| compound | symmetry | theory | volume [Å³ per atom] | experiment |
|---|---|---|---|---|
| CuPtSbS3 | P212121 | HSE06 | 20 | - |
| LuTiTaO6 | P21/c | r²SCAN | 11 | - |
| huntite-type lanthanum iron borate | - | HSE06 | 10 | volume = 10.09 Å³/atom (diffraction) |
| CsErMgTe3 | Cmcm | r²SCAN | 38 | - |